## CdIn2GeN4 (I-42m)
r2SCAN+rVV10 results
mean atomic volume: 14.2 Å^3/atom

## SrZn3O4 (No. 8), (31-1) surface plane
r²SCAN results
remark: may be polar
surface formation energy: 0.99 J m⁻²

## Au2ThF8 (No. 2)
r2SCAN+rVV10 results
lattice thermal conductivity along the most conductive direction at 300 K (BTE, r2SCAN): 4.31 W/m-K

## Mn3Cu13 (No. 229)
r²SCAN results
incompressibility: 142 GPa

## FeSiB (No. 63)
r²SCAN results
width of the hyperbolic energy window: 0.40 eV
CIELAB chroma: 2
lightness L*: 72.4
CIELAB red–green component: 2
b* component in CIE L*a*b* color space: 0.0
lowest principal plasma energy: 3.01 eV

## Ag2ZnSiO4 (No. 7)
AMSET (on r2SCAN's bands) results
electron mobility in the photodiode: 50.6 cm²/Vs
μ_h (photodiode): 1.1 cm²/Vs

## Ag2InGaO4 (C2/m)
r2SCANh results
remark: without LO-TO splitting
highest phonon wavenumber at q = 0 (without LO–TO splitting): 653 cm⁻¹

## CuRh2Te4 (No. 227)
r²SCAN results
incompressibility: 82 GPa

## Sb3TeSe3 (I-43m)
Meep, on r2SCAN+rVV10 results
WGP extinction ratio at 193 nm: 7.8 dB
TM transmittance of the wire-grid polarizer at 193 nm: 21 %

## Sc2RuIn (Fm-3m)
r²SCAN results
RMS Fermi velocity v_F,rms: 5.27 10⁵ m/s
a-axis plasma frequency: 4.50 eV
plasma frequency for light polarized along b: 4.50 eV
plasma frequency ω_p along c: 4.50 eV

## Hg3CdTe4 (No. 215)
r2SCAN+rVV10 results
localised surface plasmon Q factor (−ε_1/ε_2) for 300 nm light: 0.00

## scheelite-type sodium rhenate(VII)
r²SCAN results
incompressibility: 32 GPa

## CuGePS (No. 160)
HSE06 results
magnetic moment: 0.00 μ_B/atom

## MnCu4In (No. 186)
r²SCAN results
max. atomic moment: 4.20 μ_B
magnetization: 0.60 T
magnitude of the spin polarization at the Fermi level: 33 %
ferromagnetic stabilization energy relative to the lowest competing magnetic order: 50 meV per magnetic atom
experiment: ordered moment = 4.5 μB (for Mn, at 22 K, by neutron diffraction)

## SrP (No. 189), temperature: 300, mass of: P, mass: 74.9
Boltzmann equation in r2SCAN, with P's mass set to 74.9 results
relative coherence contribution to the lattice thermal conductivity at 300 K (BTE, r2SCAN, one element's mass changed): 4.36 %
four-phonon scattering fraction for heat-carrying modes at 300 K from the Boltzmann transport equation with r2SCAN and an altered atomic mass for one element: 7.6 %
Λ_50 at 300 K (phonon BTE, r2SCAN, mass of one element changed): 27.2 nm
a-axis lattice thermal conductivity κ_lat at 300 K with mass substitution on one element (r2SCAN, phonon BTE): 4.24 W/m-K
r2SCAN lattice thermal conductivity κ_lat in the b direction at 300 K from the Boltzmann transport equation with one element's mass altered: 4.24 W/m-K
c-axis lattice thermal conductivity at 300 K from the Boltzmann transport equation in r2SCAN with the atomic mass of one element altered: 4.09 W/m-K

## Ba4SI3 (No. 166)
r2SCAN+rVV10 results
magnetic moment: 0.00 μ_B/atom

## Sr2PrSbO6 (No. 225)
HSE06 results
remark: 4f levels left out
computed minimum direct band gap: 5.06 eV

## diniobium trioxide (Nb2O3) (No. 15), (100) surface plane
r²SCAN results
work function Φ: 4.10 eV

## CuAlTe2 (I-42d)
r²SCAN results
electronic contribution to the dielectric constant: 8.58

## La3InTe6 (No. 2)
DD-RSH-CAM with spin-orbit coupling results
computed band gap: 0.85 eV

## dicalcium hexaborate (Ca2B6O11) (No. 14)
HSE06 results
computed minimum direct band gap: 7.56 eV

## SrZr(BO3)2 (R-3)
Boltzmann equation in r2SCAN results
off-diagonal fraction κ_OD/κ_L at 300 K (BTE, r2SCAN): 6.29 %
r2SCAN Boltzmann-transport lattice thermal conductivity anisotropy (highest/lowest direction) at 300 K: 1.49
minimum over directions of the r2SCAN lattice thermal conductivity (LTC) at 300 K: 3.50 W/m-K
mean ratio of phonon line width to phonon frequency at 300 K (DFT-BTE, r2SCAN): 2.27 %
average lattice thermal conductivity at 300 K from the Boltzmann transport equation with r2SCAN: 4.66 W/m-K

## lanthanum tantalum oxynitride (LaTaON2) (No. 69), (110) surface plane
r²SCAN results
ionization energy: 4.82 eV

## molybdenum digermanide (MoGe2) (No. 180)
r²SCAN results
incompressibility: 178 GPa

## La3SiN (No. 62)
PBEsol results
crystal density: 6.31 g cm⁻³
decomposition energy ΔE_d (compound minus competing phases): 26 meV/atom
D(E_F): 0.86 per eV per atom

## niobium gallium carbide MAX phase (No. 194), (20-21) surface plane
r²SCAN results
surface formation energy: 2.16 J m⁻²

## LuFe4B (No. 191)
r²SCAN results
mean atomic volume: 12.7 Å^3/atom

## elemental silicon-III
r2SCAN with spin-orbit coupling results
electronic band gap (r2SCAN meta-GGA, SOC included): 0.00 eV

## La2Pt3Si5 (No. 72)
r²SCAN results
computed band gap: 0.00 eV

## Lu2TeO6 (P42/mnm)
an independent-particle absorption spectrum (r2SCAN, shifted to HSE06's gap) results
computed energy of the absorption threshold above the fundamental gap: 0.32 eV
birefringence at 589 nm: 0.084
index of refraction at 589 nm: 1.95

## Ca4MnFe3O10 (No. 14)
r2SCAN+U results
magnetic moment: 0.00 μ_B/atom

## Al3BC3 (No. 194)
HSE06 results
magnetic moment: 0.00 μ_B/atom